Crystal & Space group & System & lab value & Method & Remark & Result \\
\hline
wurtzite GaN & P63mc & -0.5% biaxial strain in the (0001) plane & - & PBEsol & - & elastic strain energy 0.821 meV per atom; mean in-plane stress σ_∥ (positive = tensile) -2.187 GPa \\
cubic perovskite calcium tin oxide & #221 & at 1.5 GPa & - & r²SCAN & - & electron band mass 0.25 mₑ \\
VPt7Si5Ge3 & Pm & - & - & MS2 & doubtful: it includes the strain energy of another functional's geometry & E_form -0.50 eV/atom \\
MgPb2S2Se & #44 & (100) in-plane biaxial strain of +0.5% & - & optB86b-vdW & doubtful & m_h* (harmonic average over directions) 0.346 mₑ \\
PdNiB2 & Pmn21 & - & - & revTPSS & - & computed E_g 0.00 eV \\
Au3Fe2 & #139 & - & - & r²SCAN & doubtful: it includes the strain energy of another functional's geometry & E_form 0.07 eV/atom \\
CHfNZr & #10 & ε_[001] = -0.5%, uniaxial & - & rev-vdW-DF2 & - & cell volume per atom 12.2 Å^3/atom \\
wurtzite InN & P63mc & - & InN (F-43m): highest zone-centre phonon = 457 cm⁻¹ (film, Raman scattering) & PBE+D3 & without LO-TO splitting & highest Γ-point phonon frequency 541 1/cm \\
HZO & #88 & - & - & PBEsol & - & energy difference ΔE with respect to the C2/m phase -21.77 meV per atom \\
AsGa2P & #6 & - & - & LDA & - & shortest P–X distance (X in the first shell) 2.337 Å; distance from P to its farthest first-shell neighbor 2.371 Å \\
tellurium tetrafluoride & #19 & - & a = 5.36, b = 6.22, c = 9.64 Å (diffraction, on the paper's own axes), density = 4.22 g/cm³ (orthorhombic, single crystal, pycnometry) & PBE+D3(BJ) & - & lattice constant a 5.485 Å; cell parameter along the b axis 5.954 Å; unit-cell parameter c 9.833 Å; mass per unit volume 4.211 g cm⁻³; mean NN distance 1.962 Å \\
w-aluminum nitride & - & ε_[11-20] = -0.75%, uniaxial & unstrained AlN (P63mc): volume = 10.43 Å³/atom (diffraction) & PBEsol & - & cell volume per atom 10.4 Å^3/atom \\